Formula, Space group, Case, Theory, Remark, Result, experimental value
MgZnGa₂Al₂O₈, No. 44, (001) in-plane biaxial strain of -1%, HSE06, -, lattice constant a 5.710 Å; lattice parameter b 5.789 Å; unit cell dimension c 8.328 Å; D_calc 4.960 g cm⁻³; ⟨d_NN⟩ 1.931 Å; shortest Mg–neighbor distance in the first coordination shell 1.945 Å, -
Pr₂S₂Te, No. 139, -, PBEsol, -, lattice constant a 4.416 Å; unit cell dimension c 13.67 Å; D_calc 5.899 g cm⁻³; ⟨d_NN⟩ 2.883 Å, -
W₂O₃I₂Br₂, No. 1, -, r2SCAN+rVV10, -, lattice constant a 7.433 Å; lattice parameter b 8.390 Å; unit cell dimension c 9.101 Å; D_calc 6.240 g cm⁻³; ⟨d_NN⟩ 2.213 Å, -
Ta₇Si, No. 139, -, r2SCAN, -, lattice constant a 4.640 Å; unit cell dimension c 13.04 Å; D_calc 15.31 g cm⁻³; ⟨d_NN⟩ 2.829 Å, -
In4GaP4Sb, Imm2, -, r2SCAN, -, lattice constant a 4.193 Å; lattice parameter b 4.195 Å; unit cell dimension c 29.76 Å; D_calc 4.914 g cm⁻³; ⟨d_NN⟩ 2.543 Å, -
C₁₆H₄F₆P₂S₂, No. 2, -, r2SCAN+D3(BJ), doubtful: two programs disagree under rVV10, lattice constant a 3.808 Å, -
HfZrTiSiO₈, No. 82, -, PBEsol, -, lattice constant a 4.851 Å; unit cell dimension c 10.38 Å; D_calc 6.442 g cm⁻³; ⟨d_NN⟩ 1.821 Å, -
SnPbSi₆C₄Ge₄, No. 38, -, r2SCAN, -, lattice constant a 6.435 Å; lattice parameter b 7.795 Å; unit cell dimension c 10.70 Å; D_calc 5.154 g cm⁻³; ⟨d_NN⟩ 2.089 Å, -
Pd₄Ge, No. 2, -, PBEsol, -, lattice constant a 5.224 Å; lattice parameter b 5.268 Å; unit cell dimension c 6.495 Å; D_calc 11.36 g cm⁻³; ⟨d_NN⟩ 2.494 Å, -
La₂Ni₂O₅, No. 15, pressurized to 4 GPa, r2SCAN, -, lattice constant a 7.784 Å; lattice parameter b 7.676 Å; unit cell dimension c 7.402 Å; D_calc 7.151 g cm⁻³; ⟨d_NN⟩ 1.981 Å; shortest La–neighbor distance in the first coordination shell 2.380 Å, -
Cs₄Ag₂AsSb, No. 38, -, HSE06, -, lattice constant a 6.767 Å; lattice parameter b 11.46 Å; unit cell dimension c 8.361 Å; D_calc 4.836 g cm⁻³; ⟨d_NN⟩ 3.195 Å, -
Li5HCl4, I4/mmm, +2% uniaxial strain along [110], HSE06, -, lattice constant a 3.558 Å; unit cell dimension c 24.80 Å; D_calc 1.879 g cm⁻³; ⟨d_NN⟩ 2.296 Å; shortest H–neighbor distance in the first coordination shell 2.047 Å; d_max from H to its first coordination shell 2.047 Å, -
LaCoGe, No. 129, (001) in-plane biaxial strain of -0.75%, PBEsol, -, lattice constant a 4.099 Å; unit cell dimension c 7.033 Å; D_calc 7.601 g cm⁻³; ⟨d_NN⟩ 2.591 Å; shortest Co–neighbor distance in the first coordination shell 2.389 Å; d_max from Co to its first coordination shell 2.389 Å, "unstrained LaCoGe (P4/nmm): a = 4.194, c = 7.028 Å (diffraction)"
Ba₄Bi₂S, No. 139, pressurized to 4.5 GPa, HSE06, -, lattice constant a 5.593 Å; unit cell dimension c 17.71 Å; D_calc 5.990 g cm⁻³; ⟨d_NN⟩ 3.056 Å; shortest Bi–neighbor distance in the first coordination shell 3.357 Å; d_max from Bi to its first coordination shell 4.033 Å, -
LiGaS2, Fdd2, -, PBEsol, -, lattice constant a 7.908 Å; lattice parameter b 7.910 Å; unit cell dimension c 10.28 Å; D_calc 2.908 g cm⁻³; ⟨d_NN⟩ 2.329 Å, LiGaS2 (Pna21): density 2.94 g/cm³ (calculated X-ray density)
η2-AlCu, No. 12, -, r2SCAN, -, lattice constant a 11.97 Å; lattice parameter b 4.059 Å; unit cell dimension c 6.846 Å; D_calc 5.497 g cm⁻³; ⟨d_NN⟩ 2.448 Å; interaxial angle β in the conventional cell 124.7 degrees, density 5.31 g/cm³ (η)
Hg2TeS, P4/mmm, -, r2SCAN, -, lattice constant a 4.137 Å; unit cell dimension c 5.836 Å; D_calc 9.323 g cm⁻³; ⟨d_NN⟩ 2.918 Å, -
Zr₂PtNiSi₄, No. 36, (001) in-plane biaxial strain of +2.25%, r2SCAN, -, lattice constant a 6.187 Å; lattice parameter b 14.09 Å; unit cell dimension c 5.939 Å; D_calc 7.040 g cm⁻³; ⟨d_NN⟩ 2.491 Å; shortest Si–neighbor distance in the first coordination shell 2.375 Å, -
K₂MgCl₂I₂, No. 139, pressurized to 0.5 GPa, HSE06, -, lattice constant a 5.013 Å; unit cell dimension c 17.68 Å; D_calc 3.192 g cm⁻³; ⟨d_NN⟩ 2.881 Å; shortest I–neighbor distance in the first coordination shell 2.912 Å; d_max from I to its first coordination shell 2.912 Å, -
In₃Cu₂Co₂Sb₃, No. 156, -, r2SCAN, -, lattice constant a 4.158 Å; unit cell dimension c 12.89 Å; D_calc 8.212 g cm⁻³; ⟨d_NN⟩ 2.583 Å, -
MgLa₂SiO₆, No. 148, (0001) in-plane biaxial strain of -1.2%, HSE06, -, lattice constant a 5.324 Å; unit cell dimension c 13.18 Å; D_calc 6.561 g cm⁻³; ⟨d_NN⟩ 1.944 Å; shortest La–neighbor distance in the first coordination shell 2.473 Å; d_max from La to its first coordination shell 2.856 Å, -
Hf₄ZrS₆Se₄, No. 156, pressurized to 0.5 GPa, HSE06+D3, -, lattice constant a 3.663 Å; unit cell dimension c 30.24 Å; D_calc 6.207 g cm⁻³; ⟨d_NN⟩ 2.568 Å; shortest Zr–neighbor distance in the first coordination shell 2.542 Å; d_max from Zr to its first coordination shell 2.672 Å, -
PNO₂F₆, No. 12, pressurized to 1 GPa, HSE06+D3, -, lattice constant a 8.572 Å; lattice parameter b 5.610 Å; unit cell dimension c 4.840 Å; D_calc 2.725 g cm⁻³; ⟨d_NN⟩ 1.464 Å; mean distance d_avg of the 6 nearest atoms from the P site 1.611 Å, -
MoReS₃Se, No. 156, pressurized to 2 GPa, rev-vdW-DF2, -, lattice constant a 3.206 Å; unit cell dimension c 11.97 Å; D_calc 7.127 g cm⁻³; ⟨d_NN⟩ 2.422 Å; shortest Se–neighbor distance in the first coordination shell 2.529 Å; d_max from Se to its first coordination shell 2.529 Å, -